First-principles data

PBE0 run on beta-CrPO4 (No. 63), -3% (001) biaxial strain (remark: not the ground state) finished: calculated E_gap = 4.5 eV
PBEsol run on Fe4N (Pm-3m) finished: net magnetic moment μ = 1.4 μ_B/atom; vs expt.: saturation moment per atom 1.8 μB (approximate, magnetometer)
LDA run on TiAl2NbCo8 (No. 156) finished: net magnetic moment μ = 0.3 μ_B/atom
HSE06 run on Cs2AgCrCl6 (No. 164), +1% strain applied along the [11-20] axis finished: maximum atom-resolved spin moment = 3.014 μB
PBE0@PBE run on YInGa4N6 (No. 8) finished: calculated E_gap = 3.1 eV
PBE run on Sr2ZrTiO6 (No. 38) finished: unit cell dimension a = 8.017 Å, length of lattice vector b = 5.789 Å, c lattice constant = 5.860 Å, mass per unit volume = 5.010 g/cc, mean NN distance = 2.079 Å
r²SCAN run on stannite Cu2CdSnSe4 (I-42m), -0.5% biaxial strain in the (001) plane finished: average volume per atom = 24 Å^3/atom; vs expt.: unstrained Cu2CdSnSe4 (I-42m): volume 24.26 Å³/atom (diffraction)
PBEsol run on ordered WTe0.75S1.25, two-dimensional (2D) nanosheet, biaxially strained in plane by +1.5% finished: electronic density of states near the Fermi level (within about 0.2 eV) = 0.199 states/eV per atom, E(ε) − E(0) = 5.797 meV per atom, avg. in-plane σ2D (tension > 0) = 2.062 N/m